When pyrite-type SnO2 [Pa-3] (+1% biaxial strain in the (111) plane) is calculated with PBE0@PBE, the calculated band gap is 2.38 eV. In the lab, unstrained SnO2 (rutile, P42/mnm) shows a band gap of 3.8 eV (powder, UV-vis-NIR diffuse reflectance).
When SnSiO4 [I41md] is calculated with PBEsol, the incompressibility is 215 GPa.
We ran rev-vdW-DF2 on Pb4S2SeTe [Pm] (remark: doubtful) and found that its electron effective mass m* is 0.45 m0.
We ran PET-OMAD-S (machine-learned potential) on ZnLu₂S₄ [Fd-3m] and found that its Hill shear modulus is 25.42 GPa, its Hill-averaged Young's modulus is 68.44 GPa, its C11 is 101.8 GPa, its C12 is 60.49 GPa, its C44 is 29.18 GPa and its isotropic Poisson ratio (VRH) is 0.346.
When ordered MoS₀.₂₅Se₁.₇₅ [P3m1] ((0001)-plane biaxial strain: -1.5%) is calculated with PBE+D3(BJ), the out-of-plane strain normal to (0001) is 0.623 %.
When SiCO₄ [P2] ((010)-plane biaxial strain: -1.2%) is calculated with WC, the calculated band gap is 6.60 eV.
When CuGaW₂O₈ [C2/c] (+2% (100) biaxial strain, out-of-plane dimension fixed) is calculated with r2SCAN, the E_strained − E_unstrained is 9.648 meV per atom and the mean biaxial stress (tension positive) is 7.254 GPa.
When Zn₃S₂Se [P3m1] (pressurized to 6 GPa) is calculated with GW (G₀W₀@PBE), the calculated minimum direct band gap is 2.732 eV.
We ran PET-OMAD-S (machine-learned potential) on SnGeSiN₄ [Pm] ((001)-plane biaxial strain: +2%) and found that its E_strained − E_unstrained is 8.516 meV per atom and its mean biaxial stress (tension positive) is 5.200 GPa.
We ran PBE on GeBi₂Se₂Te₂ [Imm2] and found that its calculated band gap is 0.00 eV.
We ran PBE+D3(BJ) on ordered Cd₀.₅Hg₀.₅Se₀.₅Te₀.₅ [P3m1] (-1.5% axial strain in the [0001] direction) and found that its wavenumber of the lowest-lying optical phonon at the Brillouin zone centre (negative if imaginary) is 18.14 cm-1.
When RuCo₃Si₄ [R3] ([1-100], [0001] shear strain component = +3.6%) is calculated with MACE-MPA-0 (machine-learned potential), the E_strained − E_unstrained is 5.716 meV per atom and the shear stress τ is 4.465 GPa.
When ordered Sc₀.₅Ga₀.₅N [R-3m] is calculated with PBE, the wavenumber of the lowest-lying optical phonon at the Brillouin zone centre (negative if imaginary) is 126.3 cm-1 and the direction-averaged optical dielectric constant is 9.075.
When Ru₄Ge₃C [R3] (+1% axial strain in the [0001] direction) is calculated with HSE06@PBE (remark: doubtful: the step to a band edge, which was taken from another method's bands, may not hold here), the calculated band gap is 0.41 eV.
We ran WC on TiNb2CN2 [I4mm] (+2.25% shear strain between [001] and [100]) and found that its calculated band gap is 0.00 eV.
When ordered Mo₀.₅W₀.₅AlN₂ [P3m1] (-0.75% axial strain in the [0001] direction) is calculated with PBE, the density of electronic states g(E) within roughly 0.4 eV on either side of the Fermi level is 0.589 states/eV per atom.
When Pb2AlNbO6 [P4/mmm] is calculated with PBEsol, the cell volume per atom is 12.1 Å³/atom.
We ran PBE on KNaO [F-43m] (pressurized to 5 GPa) and found that its calculated minimum direct band gap is 2.447 eV.
We ran PBE on NdSn₂Pb [P4/mmm] (remark: doubtful) and found that its average band velocity magnitude at E_F is 1.828 10⁵ m/s.
We ran revTPSS on Na₂FeO₃ [Cmc2₁] and found that its direction-averaged hole mass m_h (harmonic mean) is 2.012 m0 and its largest local magnetic moment (spin contribution) is 2.744 μB.
When B1 LaS is calculated with PBEsol (remark: doubtful), the intraband plasma frequency ω_p (isotropic average) is 5.981 eV and the orientation-averaged ρλ product is 10.92 10⁻¹⁶ Ω m².
We ran PBE on ZrMoN₂ [P-3m1] ((11-20)-plane biaxial strain: +2%) and found that its out-of-plane strain normal to (11-20) is -1.335 %.
We ran r2SCAN on Pb2BiTaO6 [P4/mmm] (at 3 GPa) and found that its density of electronic states g(E) within roughly 0.2 eV on either side of the Fermi level is 0.176 states/eV per atom.
When Zr₄Nb₂C₃N₃ [P3m1] is calculated with WC, the density of electronic states g(E) within roughly 0.4 eV on either side of the Fermi level is 0.298 states/eV per atom.
We ran vdW-DF-cx on TaMoAs₂Cl₂ [Cm] (+2.4% axial strain in the [001] direction) and found that its calculated band gap is 0.00 eV.
We ran r2SCAN on ordered MoSi₀.₅Ge₁.₅ [Pm] ((001)-plane biaxial strain: +1%) and found that its d_max from Si to its first coordination shell is 3.045 Å and its out-of-plane strain normal to (001) is -0.475 %.
When Ba₂NCl [R-3m] is calculated with PBE, the cell volume per atom is 28.5 Å³/atom.
When WSSe [P-3m1] (+0.75% uniaxial strain along [11-20]) is calculated with PBE+D3(BJ) (remark: without LO-TO splitting), the highest phonon wavenumber at q = 0 (without LO–TO splitting) is 419 cm-1. Measurements on WSSe (Janus 2H-type monolayer, P3m1) find a highest zone-centre phonon of 420 cm⁻¹ (monolayer, 298 K, Raman).
When Nb₂SnO₆ [P-3m1] (pressurized to 4 GPa) is calculated with PBEsol, the cell volume per atom is 11.0 Å³/atom. When Nb2SnO6 (C2/c) at ambient pressure is measured, the volume is 12.87 Å³/atom (diffraction).
When ordered CuIn₀.₅Ga₀.₅O₂ [P-3m1] ([1-100], [0001] shear strain component = +3.38%) is calculated with r2SCAN, the calculated minimum direct band gap is 1.460 eV.
When Sn₂TeO₅ [C2/c] is calculated with SevenNet-0 (machine-learned potential) (remark: without LO-TO splitting), the highest phonon wavenumber at q = 0 (without LO–TO splitting) is 592 cm-1.
We ran rev-vdW-DF2 on CdSnGe₂O₄ [I4mm] and found that its cell volume per atom is 15.7 Å³/atom.